DFT results

At the MACE-MPA-0 (machine-learned potential) level, monoclinic Pd2AgS4 (space group #10) shows a lowest zone-center optical phonon frequency (negative if imaginary) of 46.83 cm-1.
According to DFT (PBEsol), DyPtPb (space group F-43m) (remark: not the ground state) has a DOS within ~0.2 eV of E_F of 3.562 states/eV per atom, a mean Fermi velocity ⟨v_F⟩ of 0.910 10⁵ m/s, a spin polarisation near the Fermi level of -70.38 % and a maximum site-projected spin moment of 4.775 μB.
According to DFT (PBEsol), InGaSb2 (space group R-3m) has an average volume per atom of 25.3 Å^3/atom.
According to PBEsol+DMFT, tetragonal NbMoW2Ru4Co8 (space group #107) (under 2.5 GPa) has a largest lasting magnetic moment of any d shell in the paramagnetic regime of 0.209 μB, a largest instantaneous d-shell magnetic moment of 1.764 μB and a ratio of the quasiparticle effective mass to the band mass of 1.375.
According to DFT (PBEsol), Gd2Sn2O7 (space group Fd-3m) (+5.4% shear strain between [110] and [001]) has a maximum site-projected spin moment of 6.784 μB, a ΔE vs. the undeformed cell of 10.65 meV/atom and a shear stress τ of 4.836 GPa. Experimentally, unstrained Gd2Sn2O7 (pyrochlore, Fd-3m) has an ordered moment of 6 μB (for Gd, 0.1 K, powder neutron diffraction).
At the DFT (PBEsol) level, orthorhombic TiRuNi3Al3 (space group #38) (+0.8% uniaxial strain parallel to [100]) shows an average volume per atom of 12.5 Å^3/atom.
At the DFT (PBEsol) level, monoclinic MgPbSn2Te4 (space group #10) shows an average volume per atom of 30.5 Å^3/atom.
At the PET-OMat-S (machine-learned potential) level, HfZrRu2N4 (space group P3m1) (remark: doubtful: it includes the strain energy of another functional's geometry) shows a ΔE_f of -0.60 eV per atom.
According to DFT (r2SCAN), tetragonal Ta5Se4 (space group #87) has a DOS within ~0.2 eV of E_F of 0.472 states/eV per atom, a G_VRH of 58.51 GPa, a Young's modulus E in the Hill approximation of 154.4 GPa, an elastic tensor component C11 of 192.0 GPa, an elastic tensor component C12 of 127.2 GPa and an elastic tensor component C13 of 99.80 GPa.
At the AM05 level, hexagonal strontium nickelate (space group #194) (biaxially strained by +2.4% in the (11-20) plane) shows an average volume per atom of 12.2 Å^3/atom.
According to DFT (LDA), Sr2GeO4 (space group I4/mmm) has a median ħω of optical transitions of 9.074 eV.
At the hybrid DFT (HSE06) level, monoclinic BeAs2 (space group #15) (under biaxial strain of +1.6% in the (001) plane, other dimensions fixed) shows a theoretical band gap E_g of 1.04 eV.
According to DFT (r2SCAN), tetragonal ZrNbW4Cr2N4 (space group #107) (+1.2% uniaxial strain parallel to [001]) (remark: doubtful) has a ΔE vs. the undeformed cell of 2.161 meV/atom.
According to DFT (r2SCAN), CrMoRu6 (space group P-6m2) (+2% uniaxial strain along [11-20]) has a DOS within ~0.2 eV of E_F of 1.050 states/eV per atom, a ΔE vs. the undeformed cell of 6.858 meV/atom and a uniaxial stress (tension positive) of 7.752 GPa.
According to MACE-MPA-0+D3(BJ) (machine-learned potential), monoclinic Cs2Rb2TeSe (space group #11) has a polycrystalline shear wave velocity of 1.364 km/s and a Debye temperature from elastic constants of 124.2 K.
According to DFT (r2SCAN), monoclinic K2N2F (space group #12) has a DOS within ~0.2 eV of E_F of 0.456 states/eV per atom.
According to DFT (PBEsol), tetragonal Ag2ZnSiTe4 (space group #121) has an average volume per atom of 29.1 Å^3/atom.
According to r²SCAN+D3(BJ), orthorhombic C2N2Se (space group #64) (remark: without LO-TO splitting) has an ω_max(Γ) of 2259 cm-1.
At the SevenNet-l3i5+D3(BJ) (machine-learned potential) level, trigonal Ca6SO2I6 (space group #162) shows a ΔE_f of -2.11 eV per atom.
According to hybrid DFT (HSE06), monoclinic Sr2Ni6Sn (space group #12) ([100] axis strained by +1%, remaining dimensions unchanged) has a theoretical band gap E_g of 0.00 eV.
According to SCAN, CsCl-type TiPd (under 7.5 GPa) has a DOS within ~0.2 eV of E_F of 1.316 states/eV per atom and a mean Fermi velocity ⟨v_F⟩ of 3.958 10⁵ m/s.
According to hybrid DFT (HSE06), monoclinic Bi2SbS2 (space group #12) (biaxially strained by +4.5% in the (001) plane) has a longest Sb–X distance (X = first-shell neighbor) of 3.915 Å and an ε_⊥ (normal to the (001) plane) of -3.397 %.
According to MACE-MPA-0 (machine-learned potential), trigonal KLiIrCl6 (space group #149) (remark: without LO-TO splitting) has an ω_max(Γ) of 320 cm-1.
At the DFT (r2SCAN) level, tetragonal MgZn8 (space group #139) shows an average volume per atom of 14.9 Å^3/atom.